| Formula | Space group | Case | Functional | Remark | Result | lab value |
|---|---|---|---|---|---|---|
| Sn6S2SeTe3 | C2/m | substitutional polonium impurity at the tellurium site (site 2 of 2), 1/9 substitution | revPBE0 | doubtful | calculated largest energy gap near the Fermi level 0.433 eV; calculated gap between the highest occupied and lowest unoccupied levels 0.433 eV | - |
| In3Ga2AlAs6 | Pmm2 | neutral Al-on-Ga antisite, 24-atom cell | HSE | - | calculated largest energy gap near the Fermi level 1.080 eV; calculated gap between the highest occupied and lowest unoccupied levels 1.080 eV | - |
| GaIn2P3 | Pmm2 | substitutional antimony impurity at the phosphorus site (site 4 of 4), 1/12 substitution | r²SCAN | - | calculated largest energy gap near the Fermi level 0.766 eV; calculated gap between the highest occupied and lowest unoccupied levels 0.766 eV | - |
| GaS (gallium(II) sulfide) | R-3m | - | r²SCAN+rVV10 | - | calculated largest energy gap near the Fermi level 1.951 eV; calculated gap between the highest occupied and lowest unoccupied levels 1.951 eV | GaS (3-layer polytype, R-3m): band gap = 2.55 eV (film, room-temperature photoluminescence) |
| InTaO4 | I41md | neutral O vacancy (next to 1 In and 2 Ta), 24-atom cell | HSE | - | calculated largest energy gap near the Fermi level 2.330 eV; calculated gap between the highest occupied and lowest unoccupied levels 2.330 eV | - |
| ordered MoS0.5Se0.5Te | - | two-dimensional (2D) nanosheet | GGA-PBEsol | - | calculated largest energy gap near the Fermi level 1.276 eV; calculated gap between the highest occupied and lowest unoccupied levels 1.276 eV | - |
| ordered CdS0.25Se0.25Te0.5 | P-4m2 | neutral tellurium antisite on the selenium site, simulation box of 32 atoms | r²SCAN | - | calculated largest energy gap near the Fermi level 0.972 eV; calculated gap between the highest occupied and lowest unoccupied levels 0.972 eV | - |
| MgCaSrPAs | Cmc21 | neutral strontium vacancy, simulation box of 60 atoms | GGA-PBEsol | - | calculated largest energy gap near the Fermi level 1.085 eV; calculated gap between the highest occupied and lowest unoccupied levels 0.000 eV | - |
| Ge4Si3 | Cm | neutral lithium in an interstitial position, simulation box of 42 atoms | GFN1-xTB (tight binding) | - | calculated largest energy gap near the Fermi level 0.294 eV; calculated gap between the highest occupied and lowest unoccupied levels 0.000 eV | - |
| ordered Mg0.125Zn0.875S0.5Se0.5 | P1 | substitutional mercury impurity at the zinc site (site 2 of 7), 1/14 substitution | HSE | - | calculated largest energy gap near the Fermi level 2.477 eV; calculated gap between the highest occupied and lowest unoccupied levels 2.477 eV | - |
| ordered Ba0.5Sr0.25Ca0.25O | P2/m | neutral barium vacancy (site 1 of 2), simulation box of 32 atoms | DSH | doubtful | calculated largest energy gap near the Fermi level 2.638 eV | - |
| Zr3S4Se2 | P-3m1 | Te substituting for Se, 1 in 14 | HSE06+D3(BJ) | - | calculated largest energy gap near the Fermi level 1.064 eV; calculated gap between the highest occupied and lowest unoccupied levels 1.064 eV | - |
| cubic double perovskite strontium aluminum niobate | - | substitutional copper impurity at the niobium site, 1/4 substitution | HSE | - | calculated largest energy gap near the Fermi level 3.400 eV; calculated gap between the highest occupied and lowest unoccupied levels 0.881 eV | - |
| ordered Li2S0.5Se0.5 | P4/mmm | - | DD-RSH-CAM | - | calculated largest energy gap near the Fermi level 4.676 eV; calculated gap between the highest occupied and lowest unoccupied levels 4.676 eV | - |
| Cu5LaBa2S6 | C2/m | substitutional chlorine impurity at the sulfur site (3-fold site), 1/12 substitution | GGA-PBEsol | doubtful: it relaxed to a cell whose proportions differ from the given one's by over 8% | calculated largest energy gap near the Fermi level 0.770 eV; calculated gap between the highest occupied and lowest unoccupied levels 0.000 eV | - |
| AlAuS2 | C2/c | - | HSE | - | calculated largest energy gap near the Fermi level 1.545 eV; calculated gap between the highest occupied and lowest unoccupied levels 1.545 eV | - |
| TlKCl2 | P4/mmm | neutral thallium vacancy, simulation box of 32 atoms | HSE | - | calculated largest energy gap near the Fermi level 3.318 eV; calculated gap between the highest occupied and lowest unoccupied levels 0.000 eV | - |
| Ta2O5 (tantala) | Cmmm | - | HSE | - | calculated largest energy gap near the Fermi level 3.593 eV; calculated gap between the highest occupied and lowest unoccupied levels 3.593 eV | Ta2O5 (phase not stated): band gap = 4.0 eV (approximate) |
| CdAg2SiS3Te | Cm | substitutional bromine impurity at the tellurium site, 1/4 substitution | r²SCAN | - | calculated largest energy gap near the Fermi level 0.795 eV; calculated gap between the highest occupied and lowest unoccupied levels 0.000 eV | - |
| InSrGeH | P3m1 | neutral strontium vacancy, simulation box of 36 atoms | HSE | doubtful: the moment doesn't fit the electron count, so bands are partly filled on this k-mesh | calculated largest energy gap near the Fermi level 0.949 eV; calculated gap between the highest occupied and lowest unoccupied levels 0.000 eV; cell spin magnetic moment 0.750 μB; maximum local spin moment 0.094 μB | - |
| PdRbCsSe2 | Imm2 | - | GGA-PBEsol | - | calculated largest energy gap near the Fermi level 0.814 eV; calculated gap between the highest occupied and lowest unoccupied levels 0.814 eV | - |
| KAgZrF6 | P312 | neutral K interstitial, 27-atom cell | HSE | - | calculated largest energy gap near the Fermi level 3.097 eV; calculated gap between the highest occupied and lowest unoccupied levels 1.225 eV; cell spin magnetic moment 1 μB; maximum local spin moment 0.167 μB | - |
| CuRhSiS4 | Imma | Ir substituting for Rh, 1 in 4 | r²SCAN0 | - | calculated largest energy gap near the Fermi level 2.645 eV; calculated gap between the highest occupied and lowest unoccupied levels 2.645 eV | - |
| Rb2CdFCl3 | Immm | Na substituting for Rb, 1 in 10 | optB88-vdW | - | calculated largest energy gap near the Fermi level 3.457 eV; calculated gap between the highest occupied and lowest unoccupied levels 3.457 eV | - |